Within r2SCAN, tetragonal SnHg₃Se₄ (I4/mmm) is found to have a volume per atom of 24.3 Å³ per atom. Within PBEsol, rhombohedral HfTaV₂O₆ (R3) (pressure: 10 GPa) is found to have a volume per atom of 10.4 Å³ per atom. Within r²SCAN+D3(BJ), C6H8FNTe2 (P41) is found to have a volume per atom of 11.5 Å³ per atom. tetragonal NaLi₂CrO₄ (I4̄2m) (pressure: 7.5 GPa) was studied in r2SCAN, where its volume per atom equals 9.9 Å³ per atom. tetragonal ordered Mg₀.₅Zn₁.₅La (P4/mmm) was studied in r²SCAN+SOC, where its volume per atom equals 23.2 Å³ per atom. hexagonal Hf₃CdC₂ (P6₃/mmc) was studied in PET-OMAD-S (machine-learned potential), where its volume per atom equals 15.6 Å³ per atom. Within PBEsol, rhombohedral RuPtGe₂Si₂ (R3̄m) is found to have a volume per atom of 16.3 Å³ per atom. monoclinic Ga₂AlP₃ (Cm) (under biaxial strain of +2% in the (010) plane) was studied in PET-OMAD-S (machine-learned potential), where its volume per atom equals 20.8 Å³ per atom. tetragonal Co₅Pd (P4/mmm) (under biaxial strain of -1.5% in the (110) plane) was studied in SevenNet-l3i5 (machine-learned potential), where its volume per atom equals 11.7 Å³ per atom. Within r2SCAN, monoclinic ordered CdSe₀.₁₂₅S₀.₃₇₅Te₀.₅ (Pm) (pressure: 2 GPa) is found to have a volume per atom of 29.4 Å³ per atom. Within HSE12s, Ba3SrFe2Se9 (P3m1) (remark: not the ground state) is found to have a volume per atom of 29.7 Å³ per atom. hexagonal Nb₄Au₃ (P6/mmm) was studied in LDA, where its volume per atom equals 17.1 Å³ per atom. Within SevenNet-l3i5 (machine-learned potential), Ti2RuNi2Si5 (I4mm) (I4mm order with 69% unlike pairs) (remark: doubtful: it relaxed to a cell whose proportions differ from the given one's by over 8%) is found to have a volume per atom of 12.8 Å³ per atom. Within HSE06, C40 TiSi₂ (+1.5% [11̄00] uniaxial strain) is found to have a volume per atom of 14.0 Å³ per atom. Measurements on unstrained TiSi2 (Fddd) find a volume of 14.14 Å³/atom (diffraction). Within r2SCAN, MnRhCoGe (F-43m) (-2% uniaxial strain along [111]) is found to have a volume per atom of 12.7 Å³ per atom. orthorhombic AlGaNAs (Pmm2) (ordered, space group Pmm2, 22% unlike pairs) was studied in PET-OMAD-S (machine-learned potential), where its volume per atom equals 16.1 Å³ per atom.